Computed values

Task: estimate the rev-vdW-DF2 result for a (010)-oriented film of ordered Hf0.5Zr0.5O2 (film thickness ~10 Å, plane indexed on the ordered lattice, S replacing the outermost O atoms).
Answer: electron affinity χ 4.89 eV

Task: estimate the r2SCAN meta-GGA result for a (11-20)-oriented surface of hexagonal CdS (d_slab = 8.3 Å) (remark: doubtful: it includes the strain energy of another functional's geometry).
Answer: E_surf 0.42 J/m²

Task: estimate the DFT-LDA result for AuAg3 in C2/m.
Answer: volume 16.1 Å³ per atom

Q: What does DFT (PBE) give for a (11-20)-oriented surface of CdSnSb2 in R3m, no. 160 (d_slab = 6.9 Å)?
A: The calculated E_gap is 0.00 eV.

Q: What does DFT (PBE) give for a Li atom occupying a Mg lattice site (Li(Mg)) in ordered Mg0.5Zn0.5O in R3m, no. 160 (biaxial ε∥ = +0.8% in (0001) ({111} in cubic indices), 14.3% Li) (remark: doubtful: the moment doesn't fit the electron count, so bands are partly filled on this k-mesh)?
A: The calculated largest energy gap near the Fermi level is 1.828 eV and the calculated electronic gap between occupied and empty levels is 0.000 eV.
As measured, Mg0.5Zn0.5O (alloy, P63mc) has a band gap of 4.5 eV (film).

Task: estimate the DFT (PBE) result for an atomically thin sheet of Bi2Te3-type In2Te3 in R-3m, no. 166 (1-layer) (remark: doubtful: it includes the strain energy of another functional's geometry).
Answer: E_form -0.23 eV/atom

Q: What does PBE+D3(BJ) give for YTaBr3Cl5 in P1, no. 1?
A: The energy relative to the composition-weighted average of YTaCl8 and YTaBr8 in their P2 forms is 0.271 meV atom⁻¹.

Q: What does DFT-LDA give for a (110)-oriented surface of TiWSi4 in F222, no. 22 (d_slab = 8.0 Å)?
A: The density of states within about 0.2 eV of the Fermi energy is 0.510 states/eV per atom.

Q: What does SevenNet-l3i5 (machine-learned potential) give for a (0001)-oriented surface of AgMg3 in P63/mmc, no. 194 (d_slab = 4.9 Å)?
A: The E_surf is 0.53 J/m².

Task: estimate the DFT (PBE) result for a (11-20)-oriented surface of Si2CGe in R3m, no. 160 (d_slab = 3.6 Å).
Answer: electron affinity χ 4.13 eV

Q: What does DFT-LDA give for a (0001)-oriented film of Ni (roughly 8 Å in thickness, outermost Ni sites occupied by Cu)?
A: The magnetization M is 0.17 μ_B/atom.

Q: What does SCAN give for LiAlBr4 in Cmmm, no. 65?
A: The calculated Eg^dir is 3.128 eV.

Task: estimate the HSE06 hybrid DFT result for a neutral Cl-site vacancy (V(Cl)) (5-fold site) in Na2MnCl4 in Pbam, no. 55 (periodic cell with 28 atoms) (remark: doubtful: the moment doesn't fit the electron count, so bands are partly filled on this k-mesh).
Answer: calculated largest energy gap near the Fermi level 4.329 eV, calculated electronic gap between occupied and empty levels 0.000 eV, net spin magnetisation per cell 19.5 Bohr magnetons and maximum local spin moment 4.496 Bohr magnetons

Q: What does DFT (PBEsol) give for a (100)-oriented surface of ordered Ge0.5Si0.5O2 in P-421m, no. 113 (d_slab = 6.5 Å)?
A: The calculated E_gap is 2.98 eV.

Task: estimate the PET-OMat-S (machine-learned potential) result for ZrCuInBi in P4/nmm, no. 129.
Answer: E_form -0.11 eV/atom

Task: estimate the AM05 result for a (11-20)-oriented surface of NiZnInBi in P3m1, no. 156 (d_slab = 6.4 Å).
Answer: density of states within about 0.2 eV of the Fermi energy 0.650 states/eV per atom

Q: What does DFT-LDA give for the (11-20) surface of TiS in P-6m2 (6.4 Å film)?
A: The E_surf is 2.10 J/m².

Task: estimate the SevenNet-0 (machine-learned potential) result for a neutral O vacancy (site 2 of 3) in GeSi3O8 in Cmmm (24-atom cell, from the pure elements).
Answer: formation energy E_f 5.60 eV

Task: estimate the DFT (PBE) result for the (11-20) surface of VTiCN in R3m (8.8 Å film).
Answer: work function 3.77 eV

Task: estimate the DFT (PBE) result for Zr substituting for Hf in HfO2 in P42/nmc (1 in 8).
Answer: lattice constant a 3.593 Å, lattice parameter c 5.235 Å, average of the 4 shortest interatomic distances from the doping site 2.081 Å and relative change in volume per atom 0.358 %

Task: estimate the DFT-LDA result for Pt2B in P63/mmc, no. 194.
Answer: density of states within about 0.4 eV of the Fermi energy 0.525 states/eV per atom

Task: estimate the mBJ result for Ge2SiN4 in I-42d.
Answer: calculated largest energy gap near the Fermi level 3.914 eV and calculated electronic gap between occupied and empty levels 3.914 eV

Task: estimate the r²SCAN+D3(BJ) result for an atomically thin sheet of WSSe in P3m1, no. 156 (1-layer).
Answer: effective mass of electrons 0.33 m_0

Q: What does DFT (PBEsol) give for a neutral Cu-site vacancy (V(Cu)) in CuCrO2 in C2/m, no. 12 (periodic cell with 32 atoms) (remark: doubtful: the moment doesn't fit the electron count, so bands are partly filled on this k-mesh)?
A: The net spin magnetisation per cell is 0.853 Bohr magnetons and the maximum local spin moment is 2.666 Bohr magnetons.